DFT (r2SCAN) gives CdNaF3 (space group Pnma, orthorhombic) a calculated Eg (direct) of 4.00 eV.
HSEsol gives CuB2PS6 (space group C2, monoclinic) a calculated Eg (direct) of 2.24 eV, a crystallographic density Dx of 3.17 g cm⁻³ and an energy above the convex hull of competing phases of 69 meV/atom.
hybrid DFT (HSE06) gives gallium phosphate (space group I-4, tetragonal) a calculated Eg (direct) of 7.10 eV. In experiments on GaPO4 (P3121), the band gap is 7.1 eV.
hybrid DFT (HSE06) predicts that Ca2Sb (space group I4/mmm) has a calculated Eg (direct) of 0.62 eV.